First-principles data

Within DFT-PBEsol, orthorhombic AgNaSe [Cmme] is found to have an elastic Debye temperature θ$_{D}$ of 116.1 K.

Within SevenNet-l3i5 (machine-learned potential), rhombohedral ZnKN$_{3}$O$_{6}$ [R3] is found to have a compression modulus of 25 GPa.

Within PET-OMat-S (machine-learned potential), monoclinic Si$_{2}$CO$_{6}$ [C2] (+1.5% (001) biaxial strain, out-of-plane dimension fixed) is found to have a strain energy of 2.860 meV atom⁻¹ and an average in-plane stress (tensile positive) of 2.753 GPa.

LaPt4AuGa2 [R-3m] was studied in PET-OMat-S (machine-learned potential), where its second-order elastic constant C$_{44}$ equals 31.90 GPa, its ν (Hill average) equals 0.387, its speed of sound (longitudinal, polycrystalline) equals 3.393 km s⁻¹, its S-wave velocity of the polycrystalline material equals 1.457 km s⁻¹ and its elastic Debye temperature θ$_{D}$ equals 183.9 K.

Within revTPSS, tetragonal Pb$_{3}$CdS$_{2}$SeTe [I4mm] (with the lattice vectors of MgPb$_{3}$S$_{2}$SeTe) is found to have a DOS near E$_{F}$ (about ±0.4 eV) of 0.110 states/eV per atom.

orthorhombic InKS [Cmcm] was studied in DFT (r2SCAN), where its ΔH$_{f}$ equals -0.99 eV atom⁻¹.

tetragonal Pd$_{9}$CoV$_{2}$ [P4/mmm] was studied in PET-OMat-S (machine-learned potential), where its second-order elastic constant C$_{44}$ equals 103.6 GPa, its ν (Hill average) equals 0.300, its speed of sound (longitudinal, polycrystalline) equals 5.013 km s⁻¹, its S-wave velocity of the polycrystalline material equals 2.678 km s⁻¹ and its elastic Debye temperature θ$_{D}$ equals 364.0 K.

Within DFT-PBEsol, Hf2SSeTe2 [Pmm2] (at 1.5 GPa) is found to have a calculated VBM–CBM gap of 0.00 eV.

monoclinic Si$_{7}$C [Pm] (+3% (100) biaxial strain, out-of-plane dimension fixed) was studied in MS-B86bl, where its DOS near E$_{F}$ (about ±0.2 eV) equals 0.042 states/eV per atom.

orthorhombic AlGaZn$_{2}$La [Imm2] ((001) in-plane biaxial strain of +0.5%) was studied in DFT-PBEsol, where its DOS near E$_{F}$ (about ±0.2 eV) equals 0.295 states/eV per atom, its strain energy equals 0.242 meV atom⁻¹ and its average in-plane stress (tensile positive) equals 0.545 GPa.

trigonal HgB$_{2}$C$_{8}$N$_{8}$ [P$\bar{3}$m1] was studied in DFT (LDA), where its calculated min. direct gap equals 4.752 eV.

Within hybrid DFT (HSE06), SiO2 [P6322] (-3% uniaxial strain along [1-100]) (remark: doubtful: the cells may differ in a second way, such as a distortion that only some of them made, so their differences needn't come from the stated change) is found to have an electron effective mass of 0.56 m_e. In the lab, SiO2 (amorphous) shows an electron mass of 0.5 m_e (film, tunnelling effective mass, thermally grown thin oxide, Fowler-Nordheim tunnelling).

kesterite Cu2ZnGeS4 [I-4] (-3% uniaxial strain along [110]) was studied in TASK, where its median ħω of optical transitions equals 6.103 eV.

Within rSCAN, tetragonal Fe$_{2}$CoMn [P4/mmm] (+1.5% uniaxial deformation along [001], cell otherwise fixed) is found to have a DOS near E$_{F}$ (about ±0.2 eV) of 0.491 states/eV per atom, a Fermi-surface average of v$_{F}$ of 2.642 10⁵ m/s, a spin polarisation near the Fermi level of 63.01 % and a largest local spin magnetic moment μ$_{spin}$ of 2.787 μ_B.

Within DFT (r2SCAN), tetragonal SnNiRu$_{2}$Si$_{2}$ [P4/mmm] (with the lattice vectors of Ru$_{2}$NiGeSi$_{2}$) (remark: doubtful: a control may not isolate what it is meant to, or may not be quite as described) is found to have a compression modulus of 308 GPa.

orthorhombic Zr$_{2}$N$_{2}$Te [Immm] ((001) in-plane biaxial strain of +1%) was studied in hybrid DFT (HSE06), where its calculated VBM–CBM gap equals 0.99 eV.

monoclinic Au$_{2}$AgK$_{2}$FrAs$_{2}$ [C2/m] was studied in DFT-PBEsol, where its compression modulus equals 26 GPa.

Within DFT-PBEsol, tetragonal Ga$_{2}$Ir$_{4}$VMg [P4/mmm] is found to have a ΔH$_{f}$ of -0.45 eV atom⁻¹.

Within DFT-PBEsol, tetragonal SnAl$_{4}$Sb$_{2}$Se [I$\bar{4}$2m] is found to have a ΔH$_{f}$ of -0.15 eV atom⁻¹.

Within DFT (r2SCAN), tetragonal Nb$_{6}$Ta [I4/mmm] is found to have a volume per atom of 18.0 Å^3/atom.

Within DFT-PBEsol, orthorhombic Pd$_{7}$Pt [Cmmm] (+3% uniaxial deformation along [001], cell otherwise fixed) is found to have a DOS near E$_{F}$ (about ±0.2 eV) of 2.151 states/eV per atom, a strain energy of 9.955 meV atom⁻¹ and a uniaxial stress (+ tensile, − compressive) of 7.117 GPa.

Within DFT-PBEsol, A-type Y2O3 [P-3m1] (-2.4% uniaxial strain along [1-100]) is found to have a volume per atom of 13.2 Å^3/atom. As measured, unstrained Y2O3 (Ia-3) has a volume of 14.87 Å³/atom (diffraction).

tetragonal CuPS$_{3}$ [P4$_{2}$/mnm] was studied in DFT (LDA) (remark: doubtful: the result may have an error that comes from the set-up or the analysis), where its electron effective mass equals 1.80 m_e.

Within DFT (r2SCAN), CsSrH3 [Pm-3m] (+2% uniaxial strain along [001]) (remark: without LO-TO splitting) is found to have a top zone-centre optical mode of 1055 cm-1.